Compound & Space group & System & Method & Volume [Å³ per atom] & experiment \\
\hline
Ag3SI & R3 & - & r2SCAN+rVV10 & 23.0 & volume = 23.27 Å³/atom (diffraction) \\
HfW2Au & P4/nmm, tetragonal & - & r2SCAN+rVV10 & 17.1 & - \\
PrZr2F11 & Ibam, orthorhombic & - & r2SCAN meta-GGA & 15.5 & volume = 15.02 Å³/atom (293 K, diffraction) \\
RhPtSb & Pnma & - & r2SCAN meta-GGA & 17.1 & - \\
La2IrSi & I4/mmm, tetragonal & spin-paired calculation & r2SCAN+rVV10 & 23.8 & - \\
PdAsTe & P213, cubic & - & GGA-PBE & 21.9 & - \\
KGe2N3 & Cmc21 & - & r2SCAN meta-GGA & 13.1 & - \\
DyNiSb2 & P4/nmm & - & r2SCAN meta-GGA & 22.0 & - \\
PbSbF9 & C2/c, monoclinic & - & optB86b-vdW & 14.5 & - \\
HoHfN2 & P4/mmm & - & r2SCAN meta-GGA & 12.7 & - \\
Gd2Ir6B & Fm-3m & - & r2SCAN meta-GGA & 15.5 & - \\
Nb2Ru2Sb2H & Cm, monoclinic & spin-paired calculation & r2SCAN meta-GGA & 17.2 & - \\
PdTh2N2 & I4/mmm, tetragonal & - & r2SCAN meta-GGA & 20.3 & - \\
eulytine (Bi4Si3O12) & - & - & r2SCAN meta-GGA & 14.4 & volume = 14.28 Å³/atom (diffraction) \\
ReAlSi & P4/nmm, tetragonal & - & r2SCAN meta-GGA & 13.5 & - \\
TiSnSb & Pnma & - & GGA-PBEsol & 21.2 & TiSnSb (Fddd): volume = 21.56 Å³/atom (diffraction) \\